DFT results

O3-NaCoO2 (R-3m) by PET-OMAD-S (machine-learned potential) => volume 9.3 Å³ per atom
TaNbN (P1) by PET-MAD-S 1.6 (machine-learned potential) => volume 13.4 Å³ per atom
Pb$_2$CaWO$_6$ (I4/m) by GGA-PBE => volume 14.5 Å³ per atom
fluorite CdF$_2$ by GGA-PBE => volume 13.7 Å³ per atom [experimental value: volume = 13.03 Å³/atom (diffraction)]
K$_2$NiF$_6$ (Fm-3m) by GGA-PBEsol => volume 14.6 Å³ per atom
GeSiN$_2$O (Cm) by PET-OMat-S (machine-learned potential) => volume 13.2 Å³ per atom
zinc-blende SnC by r²SCAN => volume 16.2 Å³ per atom
half-Heusler TiCoSb (F-43m) by GGA-PBEsol => volume 16.4 Å³ per atom